First-principles data

chalcopyrite CaGeN<sub>2</sub>(110) surface, thickness t = 5.7 Å | DFT (PBEsol) | ionisation energy: 4.4 eV
Ca2NH (P-3m1) | PBEsol+D3 (remark: doubtful: it includes the strain energy of another functional's geometry) | formation energy per atom: -0.8 eV per atom
GaAl3N3P (P3m1), (11-20) surface, 5.0 Å film | DFT (PBE) | E<sub>vac</sub> − E<sub>CBM</sub>: 4.0 eV
herzenbergite (SnS), (010) slab, thickness t = 8.0 Å | HSE06@PBE | theoretical band gap E<sub>g</sub>: 1.6 eV [experiment: bulk SnS (orthorhombic (GeS-type, Pnma)): band gap 1.16 eV (single crystal, 20 K, x-polarised optical absorption)]
Al<sub>2</sub>AgCo (No. 123), Ni<sub>Co</sub>, -3% biaxial strain in the (001) plane (indexed on the ordered cell), 12.5% Ni doping | DFT (PBEsol) | average DOS within approximately ±0.4 eV of the Fermi level: 0.409 states/eV per atom | spin polarization ratio near the Fermi energy: 2.51 % | highest spin magnetic moment among all atomic sites: 0.382 μ_B
GaSe (No. 12), free-standing 2D crystal, 1 monolayer | rev-vdW-DF2 | theoretical band gap E<sub>g</sub>: 1.6 eV [experiment: GaSe (single tetralayer (Se-Ga-Ga-Se), P-6m2): optical gap 3.3 eV (monolayer, cathodoluminescence)]
MoSSe (No. 8), vanadium replacing Mo (next to 2 S and 4 Se), on 1 of 8 sublattice sites | HSE03 | theoretical maximum gap around the Fermi energy: 0.559 eV | theoretical gap between the highest occupied and lowest unoccupied levels: 0.000 eV [experiment: MoSSe (P3m1): band gap 1.96 eV (film, 1 layer, 13 K, scanning tunnelling spectroscopy)]
laurionite-type HPbOBr | HSE06@PBE | theoretical maximum gap around the Fermi energy: 4.027 eV | theoretical gap between the highest occupied and lowest unoccupied levels: 4.027 eV
ordered Ga<sub>0.5</sub>Al<sub>0.5</sub>N (No. 156), Ge<sub>Al</sub> (site 2 of 3), on 1 of 12 sublattice sites | DFT (PBEsol) | theoretical maximum gap around the Fermi energy: 2.249 eV | theoretical gap between the highest occupied and lowest unoccupied levels: 0.000 eV
MoWSe<sub>2</sub>Te<sub>2</sub> (No. 187), V<sub>W</sub><sup>0</sup>, 24-atom simulation cell | rev-vdW-DF2 (remark: doubtful: the moment doesn't fit the electron count, so bands are partly filled on this k-mesh) | theoretical gap between the highest occupied and lowest unoccupied levels: 0.000 eV
ordered PbSe<sub>0.8</sub>Te<sub>0.2</sub>(11-20) surface (No. 166), thickness t = 4.4 Å | DFT (PBEsol) | ionisation energy: 4.8 eV
GaScO<sub>3</sub> (No. 155) | SevenNet-l3i5 (machine-learned potential) | formation energy per atom: -2.6 eV per atom
tetragonal chalcocite (Cu<sub>2</sub>S) | DFT (r2SCAN) | formation energy per atom: -0.2 eV per atom [experiment: Cu2S (α): formation enthalpy -79.5 kJ/mol (298.15 K)]
Bi<sub>2</sub>Sb<sub>2</sub>S<sub>3</sub>Te<sub>3</sub>, Ti<sub>Sb</sub> (6-fold site) in a sheet, on 1 of 4 sublattice sites | HSE03 (remark: doubtful) | ionisation energy: 5.8 eV
Ba<sub>2</sub>P(10-11) surface (No. 166), thickness t = 11.7 Å | DFT (PBEsol) | average DOS within approximately ±0.2 eV of the Fermi level: 0.556 states/eV per atom
Zn<sub>2</sub>Ag (No. 194) | DFT (LDA) (remark: doubtful: the k-mesh, or the interpolation on it, may be too coarse) | average DOS within approximately ±0.4 eV of the Fermi level: 0.210 states/eV per atom